Calculated properties

As measured, TaS2 (P63/mmc) has a = 3.31, c = 12.1 Å (hexagonal, two-layer) and a density of 6.86 g/cm³ (hexagonal). Calculations on 2H-tantalum(IV) sulfide with PBE+D3(BJ) yield a lattice constant a of 3.300 Å, a length of lattice vector c of 11.73 Å, a volumetric mass density of 7.357 g/cm³, an average nearest-neighbor distance of 2.467 Å and an average interlayer spacing of 5.865 Å.
With DFT-PBEsol, we obtain for Mn substituting for Ti (8-fold site) in HfTi2NiSi4 (Pm) (25% Mn) a lattice constant a of 4.843 Å, a b-axis length of 3.804 Å, a length of lattice vector c of 6.370 Å, a mean dopant-site bond length (CN = 8) of 2.588 Å and a lattice volume change on a per-atom basis of -2.264 %.
With DFT-r2SCAN, we obtain for In3GaP3As (P1) a lattice constant a of 4.124 Å, a b-axis length of 7.148 Å, a length of lattice vector c of 7.918 Å, a volumetric mass density of 4.837 g/cm³, an average nearest-neighbor distance of 2.473 Å and an In–neighbour distance averaged over the 4 closest atoms of 2.562 Å.
Calculations on tetragonal BaCuRuAs$_{2}$ (I$\bar{4}$m2) with DFT-PBE yield a lattice constant a of 4.128 Å and a length of lattice vector c of 12.67 Å.
In the lab, GdVO4 (I41/amd) shows a = 7.18, c = 6.33 Å (powder XRD) and a density of 5.48 g/cm³ (zircon, single crystal). Calculations on zircon gadolinium vanadate with DFT-PBE yield a lattice constant a of 7.280 Å, a length of lattice vector c of 6.378 Å, a volumetric mass density of 5.349 g/cm³, an average nearest-neighbor distance of 1.831 Å and a min. internuclear distance of 1.724 Å.
Calculations on rhombohedral CdHgSTe (R3m) with DFT-PBE yield a lattice constant a of 4.463 Å, a length of lattice vector c of 21.85 Å, a volumetric mass density of 6.247 g/cm³, an average nearest-neighbor distance of 2.648 Å and a min. internuclear distance of 2.547 Å.
In the lab, Cu2ZnSnSe4 (I-42m) shows a = 5.681, c = 11.34 Å (stannite, 300 K). Calculations on Cu2ZnSnSe4 (I-42m) with DFT-PBEsol yield a lattice constant a of 5.672 Å and a length of lattice vector c of 11.31 Å.
With DFT-PBEsol, we obtain for a thin (100)-oriented layer of HfTiSi$_{2}$ (thickness ≈ 7 Å, indices referred to the ordered cell) a lattice constant a of 5.098 Å, a b-axis length of 6.641 Å, an average nearest-neighbor distance of 2.479 Å and a vertical height h between the lowest and highest atoms of 5.709 Å.
Measurements on HfSi2 (Cmcm) find a = 3.672, b = 14.57, c = 3.641 Å (diffraction, on the paper's own axes). With DFT-r2SCAN, we obtain for C49 hafnium disilicide a lattice constant a of 3.659 Å, a b-axis length of 14.59 Å and a length of lattice vector c of 3.640 Å.
With DFT-PBE, we obtain for monoclinic Na$_{5}$AgF$_{6}$ (P2/m) a lattice constant a of 5.837 Å, a b-axis length of 3.344 Å and a length of lattice vector c of 8.300 Å.
Calculations on a (001) film of ZrC (about 9 Å thick) with DFT-PBEsol yield a lattice constant a of 3.300 Å, an average nearest-neighbor distance of 2.282 Å and a vertical height h between the lowest and highest atoms of 6.973 Å.
With DFT-PBEsol, we obtain for trigonal InAlP$_{2}$ (P3m1) a lattice constant a of 3.999 Å, a length of lattice vector c of 6.583 Å, a volumetric mass density of 3.711 g/cm³, an average nearest-neighbor distance of 2.412 Å and a min. internuclear distance of 2.367 Å.
Calculations on Cd2STe (P3m1) (under -0.75% of biaxial strain in the (0001) plane (on the ordered crystal's own axes)) with DFT-PBEsol yield a lattice constant a of 4.305 Å and a length of lattice vector c of 7.224 Å.
With DFT-r2SCAN, we obtain for antimony replacing tin in hexagonal NaSnN (P6$_{3}$mc) (12.5% Sb substitution) a lattice constant a of 3.333 Å, a mean dopant-site bond length (CN = 3) of 2.154 Å and a lattice volume change on a per-atom basis of 0.168 %.
Calculations on As substituting for Te in WMoSe3Te (P3m1) (1 in 4) with rev-vdW-DF2 yield a lattice constant a of 3.348 Å, a length of lattice vector c of 13.22 Å, a mean dopant-site bond length (CN = 3) of 2.568 Å and a lattice volume change on a per-atom basis of -1.302 %.
With DFT-PBE, we obtain for ScAlCl6 (R-3) a lattice constant a of 6.221 Å, a length of lattice vector c of 16.65 Å, a volumetric mass density of 2.542 g/cm³, an average nearest-neighbor distance of 2.371 Å and a Cl–neighbour distance averaged over the 2 closest atoms of 2.433 Å.
Experimentally, EuZn2Ge2 (P4/nmm) has a = 4.309, c = 10.793 Å (single crystal, single-crystal X-ray diffraction). Calculations on tetragonal EuZn$_{2}$Ge$_{2}$ (P4/nmm) with DFT-PBE yield a lattice constant a of 4.346 Å and a length of lattice vector c of 10.61 Å.
Calculations on orthorhombic YIn$_{2}$N$_{3}$ (Immm) with DFT-PBE yield a lattice constant a of 3.384 Å, a b-axis length of 4.858 Å, a length of lattice vector c of 9.960 Å, a volumetric mass density of 7.314 g/cm³, an average nearest-neighbor distance of 2.352 Å and a min. internuclear distance of 2.333 Å.
Calculations on gallium replacing zinc (site 3 of 3) in 6H-zinc sulphide (P6$_{3}$mc) (substitution level 1/18) with DFT-PBE yield a lattice constant a of 3.862 Å, a length of lattice vector c of 18.99 Å, a mean dopant-site bond length (CN = 4) of 2.490 Å and a lattice volume change on a per-atom basis of 1.407 %.
With DFT-PBEsol, we obtain for antimony replacing germanium (next to 1 Ge and 3 Si) in monoclinic SiGe (Cm) (-1% biaxial strain in the (10$\bar{1}$0) plane (cubic {211}), 1 in 27 substituted) a lattice constant a of 6.869 Å, a b-axis length of 3.892 Å, a length of lattice vector c of 9.521 Å, a mean dopant-site bond length (CN = 4) of 2.575 Å and a lattice volume change on a per-atom basis of 0.696 %.
Calculations on indium replacing silicon in FeB-type titanium monosilicide (Pnma) (substitution level 1/16) with DFT-PBE yield a lattice constant a of 6.585 Å, a b-axis length of 3.678 Å, a length of lattice vector c of 5.046 Å, a mean dopant-site bond length (CN = 9) of 2.716 Å and a lattice volume change on a per-atom basis of 2.368 %.
Measurements on CaMnSi (P4/nmm) find a = 4.172, c = 7.121 Å (powder, neutron diffraction at low temperature). Calculations on tetragonal CaMnSi (P4/nmm) with DFT-PBEsol yield a lattice constant a of 3.898 Å and a length of lattice vector c of 7.544 Å.
With DFT (LDA), we obtain for barium replacing yttrium (site 2 of 2) in trigonal Y$_{2}$Sc$_{3}$AlN$_{6}$ (P3m1) (16.7% Ba substitution) a lattice constant a of 3.217 Å, a length of lattice vector c of 15.77 Å, a mean dopant-site bond length (CN = 6) of 2.560 Å and a lattice volume change on a per-atom basis of 2.745 %.
Calculations on a thin (001)-oriented layer of lead(II) sulfide (PbS) (thickness: approx. 15 Å) with DFT (LDA) yield a lattice constant a of 4.138 Å, an average nearest-neighbor distance of 2.794 Å and a vertical height h between the lowest and highest atoms of 11.48 Å.
Calculations on Ni substituting for Rh (site 2 of 4) in RhCo2 (P3m1) (8.33% Ni) with DFT-PBEsol yield a lattice constant a of 2.564 Å, a length of lattice vector c of 24.39 Å, a mean dopant-site bond length (CN = 12) of 2.579 Å and a lattice volume change on a per-atom basis of -0.718 %.
With DFT-r2SCAN, we obtain for trigonal Si$_{2}$GeSn (P3m1) a lattice constant a of 4.070 Å, a length of lattice vector c of 6.741 Å, a volumetric mass density of 4.251 g/cm³, an average nearest-neighbor distance of 2.433 Å and a closest contact distance among atoms other than hydrogen of 2.361 Å.
As measured, IrTe2 (P-3m1) has a = 3.93 Å (CdI2 type). With PBE+D3(BJ), we obtain for trigonal iridium ditelluride a lattice constant a of 3.929 Å and a length of lattice vector c of 5.263 Å.
When Ni (P63/mmc) is measured, a = 2.5, c = 4.09 Å (hexagonal, condensed from nickel vapour). When Ni (Fm-3m) is measured, the density is 8.9 g/cm³ (fibre). With DFT-PBE, we obtain for hcp Ni (P63/mmc) a lattice constant a of 2.482 Å, a length of lattice vector c of 4.087 Å, a volumetric mass density of 8.940 g/cm³, an average nearest-neighbor distance of 2.482 Å and a min. internuclear distance of 2.482 Å.
As measured, Cu2GeSe3 (Imm2) has a = 5.589, c = 5.485 Å (298 K, on the paper's own axes) and a density of 5.57 g/cm³. Calculations on orthorhombic copper germanium selenide (Imm2) with DFT-PBEsol yield a lattice constant a of 3.977 Å, a b-axis length of 11.67 Å, a length of lattice vector c of 5.486 Å, a volumetric mass density of 5.697 g/cm³, an average nearest-neighbor distance of 2.374 Å and a min. internuclear distance of 2.367 Å.
In the lab, Li2MnO2 (P-3m1) shows a = 3.195, c = 5.303 Å (diffraction). With DFT-PBEsol, we obtain for 1T-Li$_{2}$MnO$_{2}$ a lattice constant a of 3.167 Å, a length of lattice vector c of 5.235 Å, a volumetric mass density of 3.681 g/cm³, an average nearest-neighbor distance of 1.996 Å and a min. internuclear distance of 1.936 Å.
With DFT-PBE, we obtain for monoclinic SnSi$_{4}$C$_{3}$Ge$_{2}$ (Cm) a lattice constant a of 6.061 Å, a b-axis length of 3.498 Å and a length of lattice vector c of 14.97 Å.
With DFT-PBEsol, we obtain for trigonal Ta$_{6}$CN$_{2}$ (P312) a lattice constant a of 5.298 Å and a length of lattice vector c of 4.907 Å.